{"formula": "UCsO3Br", "sg": "P21/m, monoclinic", "case": "uniaxial strain ε = +3% along [010]", "xc": "PET-MAD-S 1.6 (machine-learned potential)", "volume [Å³ per atom]": 24.6}
{"formula": "Cu4SnSiS6", "sg": "Cm", "xc": "r2SCAN", "volume [Å³ per atom]": 18.7}
{"formula": "RbCN", "sg": "R3m, rhombohedral", "xc": "PBEsol", "volume [Å³ per atom]": 21.0}
{"formula": "CoSr2N2O8", "sg": "C2/m, monoclinic", "case": "P = 8 GPa", "xc": "r2SCAN", "remark": "doubtful: the cells may be in different spin or electronic states, so their differences needn't come from the stated change", "volume [Å³ per atom]": 11.9}
{"formula": "MoPt7 intermetallic", "sg": "P-6m2, hexagonal", "xc": "HSE06", "volume [Å³ per atom]": 15.1}
{"formula": "laitakarite (Bi4Se3)", "case": "under biaxial strain of -2% in the (10-10) plane", "measured": "unstrained Bi4Se3 (R-3m): volume 30.08 Å³/atom (diffraction)", "xc": "CHGNet 0.3.0+D3(BJ) (machine-learned potential)", "volume [Å³ per atom]": 30.1}
{"formula": "CdAg2SiSTe3", "sg": "P1, triclinic", "case": "P1 atomic arrangement with 67% mixed pairs", "xc": "PBEsol", "volume [Å³ per atom]": 28.1}
{"formula": "TlMgO6Br", "sg": "P-31m, trigonal", "xc": "MACE-MPA-0 (machine-learned potential)", "volume [Å³ per atom]": 13.3}
{"formula": "Hf4AuIn3 intermetallic", "sg": "I4/mmm, tetragonal", "xc": "PBEsol", "volume [Å³ per atom]": 20.1}
{"formula": "NiTa2O6 (nickel tantalum oxide)", "sg": "Cmmm, orthorhombic", "measured": "NiTa2O6 (P42/mnm): volume 11.33 Å³/atom (diffraction)", "xc": "PBEsol", "remark": "not the ground state", "volume [Å³ per atom]": 11.2}
{"formula": "YLiPo2", "sg": "R-3m, rhombohedral", "xc": "PBEsol", "volume [Å³ per atom]": 29.5}
{"formula": "calcite-type InBO3", "case": "uniaxial strain ε = -2% along [1-100]", "measured": "unstrained InBO3 (R-3c): volume 10.36 Å³/atom (296 K, diffraction)", "xc": "LDA", "volume [Å³ per atom]": 10.3}
{"formula": "ScVCr2O6", "sg": "R3", "xc": "MACE-MPA-0 (machine-learned potential)", "remark": "not the ground state", "volume [Å³ per atom]": 10.8}
{"formula": "Al2W2O7 (aluminum tungsten oxide)", "sg": "C2/m, monoclinic", "xc": "PET-OMat-S (machine-learned potential)", "remark": "doubtful: it relaxed to a cell whose proportions differ from the given one's by over 8%", "volume [Å³ per atom]": 12.0}
{"formula": "InAlPSb", "sg": "P3m1", "xc": "HSE06", "volume [Å³ per atom]": 27.4}
{"formula": "Ge3As2Sb", "sg": "C2/m, monoclinic", "xc": "r2SCAN+D3(BJ)", "volume [Å³ per atom]": 24.8}
{"formula": "MnTa2Se4 (manganese tantalum selenide)", "sg": "C2/m, monoclinic", "xc": "PET-OMat-S (machine-learned potential)", "volume [Å³ per atom]": 20.1}
{"formula": "Al4In2N5Sb", "sg": "P3m1, trigonal", "xc": "r2SCAN", "volume [Å³ per atom]": 14.8}
{"formula": "Ca2PtO4", "sg": "Cmmm", "case": "at 3 GPa", "xc": "r2SCAN", "volume [Å³ per atom]": 14.1}
{"formula": "beta-Al2TiO5", "sg": "Cmcm", "case": "+1% uniaxial strain along [001]", "xc": "rigid-ion Morse (force field)", "remark": "doubtful: it relaxed to a cell whose proportions differ from the given one's by over 8%", "volume [Å³ per atom]": 10.3}
{"formula": "CrCsTeO6", "sg": "P312, trigonal", "case": "P = 5 GPa", "xc": "HSE06", "volume [Å³ per atom]": 15.4}
{"formula": "WV2S2Se4", "sg": "P3m1", "xc": "rev-vdW-DF2", "volume [Å³ per atom]": 19.8}
{"formula": "V4SeTe7", "sg": "P3m1", "xc": "rev-vdW-DF2", "volume [Å³ per atom]": 24.5}
{"formula": "PbSi5C3Ge3", "sg": "P3m1, trigonal", "xc": "PET-MAD-S 1.6 (machine-learned potential)", "volume [Å³ per atom]": 15.8}